Calculated properties

At the HSE03 level, CdZn2In2O6 in R3m shows a calculated band gap E_g of 1.5 eV.
At the PET-OMAD-S (machine-learned potential) level, GeSi2C2Sn in P3m1 (remark: without LO-TO splitting) shows a maximum zone-center phonon frequency (no LO-TO splitting) of 777 cm⁻¹.
According to DFT-PBE, a 2D sheet of CdCl2 has an EA of 4.2 eV.
At the DFT-PBE level, CaCdSSe in Pmm2 shows a harmonic mean of the directional hole effective masses of 2.148 m_e, a Hill shear modulus of 8.48 GPa, a Young's modulus E in the Hill approximation of 23.82 GPa, a Poisson's ratio (Hill) of 0.404 and a longitudinal acoustic velocity (polycrystalline average) of 3.841 km/s.
According to PBE+D3(BJ), Bi2S3 in R-3m has a calculated band gap E_g of 0.5 eV. When Bi2S3 (Pnma) is measured, the band gap is 1.3 eV (298 K).
At the DFT-PBE level, Sm2CrAlO6 in P4/mmm (at a pressure of 4.5 GPa) shows a net magnetic moment μ of 1.1 μB per atom.
According to WC, MnFePd3Ni3 in P2/m has a DOS within ~0.2 eV of E_F of 0.692 states/eV per atom, a spin polarisation in the vicinity of the Fermi level of -42.67 % and a largest atomic spin magnetic moment of 3.458 μ_B.
According to DFT-PBEsol, Ca6PAsCl6 in P4/mmm has a harmonic mean of the directional hole effective masses of 0.400 m_e.
At the DFT-PBE level, MnFe2CoPd8 in Pmm2 shows a volume of 14 Å³ per atom.
According to DFT-r2SCAN, RbNiCl3 in P63/mmc (-1.5% biaxial strain in the (0001) plane) (remark: doubtful) has a harmonic mean of the directional hole effective masses of 1.348 m_e.
At the DFT-PBE level, CdZnIn4O8 in F-43m shows a lowest zone-center optical phonon frequency (negative if imaginary) of 77.47 cm⁻¹ and a n_e − n_o of 0.000.
According to DFT-PBEsol, cubic NbN has a c44 of 86.38 GPa, a Poisson's ratio (Hill) of 0.309, a longitudinal acoustic velocity (polycrystalline average) of 7.932 km/s, a transverse wave speed c_T in a polycrystalline solid of 4.170 km/s and a Debye temperature derived from elastic moduli of 635.2 K. Experiment gives it a C44 of 117 GPa (295 K, neutron scattering), a Poisson's ratio of 0.26 (sound velocity) and a Debye temperature of 363 K (calorimetric, heat capacity). Experiment gives NbN (hexagonal epsilon-NbN, P63/mmc) a longitudinal speed of sound of 8.77 km/s (ceramic, 300 K, ultrasonic interferometry) and a transverse speed of sound of 4.91 km/s (ceramic, 300 K, ultrasonic interferometry).